[SevenNet-l3i5 (machine-learned potential)] Sn₂Ni₃Mn₃ (Amm2, No. 38), -1.2% (001) biaxial strain: average volume per atom = 13.6 Å3/atom
[PET-MAD-S 1.6+D3(BJ) (machine-learned potential)] As2Se3 (C2/m): average volume per atom = 24.3 Å3/atom [lab value: volume = 23.13 Å³/atom (diffraction)]
[PBE+D3(BJ)] GaInSSe (P-3m1, No. 164), +1.2% (0001) biaxial strain: average volume per atom = 25.6 Å3/atom
[PET-OMat-S (machine-learned potential)] Co₃FeB₄ (Pm, No. 6), +1.5% uniaxial strain parallel to [001]: average volume per atom = 7.8 Å3/atom
[DFT (PBE)] HfPbBa₂O₆ (Fm-3m, No. 225): average volume per atom = 15.6 Å3/atom
[DFT (PBEsol)] BiNi₂Y₅ (I4/mcm, No. 140), -2.4% (001) biaxial strain: average volume per atom = 23.9 Å3/atom
[MACE-MPA-0 (machine-learned potential)] Ti₂CN (Pmmm, No. 47): average volume per atom = 9.9 Å3/atom
[DFT (PBEsol)] InPd₂P (Pmn2₁, No. 31): average volume per atom = 16.4 Å3/atom
[GFN1-xTB (tight binding)] titanium(IV) oxide (TiO₂) (Pnma, No. 62), -1% (010) biaxial strain (remark: doubtful: it relaxed to a cell whose proportions differ from the given one's by over 8%): average volume per atom = 14.5 Å3/atom [lab value: unstrained TiO2 (P42/mnm): volume = 10.41 Å³/atom (diffraction)]
[DFT (PBEsol)] NiCuSeTe (R3m, No. 160), at a pressure of 4 GPa: average volume per atom = 16.5 Å3/atom
[PBE+D3(BJ)] Ge4S5Se3 (P3m1): average volume per atom = 20.4 Å3/atom
[DFT (PBE)] SnGeSb₄Te₈ (Cm, No. 8), +2% uniaxial strain parallel to [001]: average volume per atom = 35.1 Å3/atom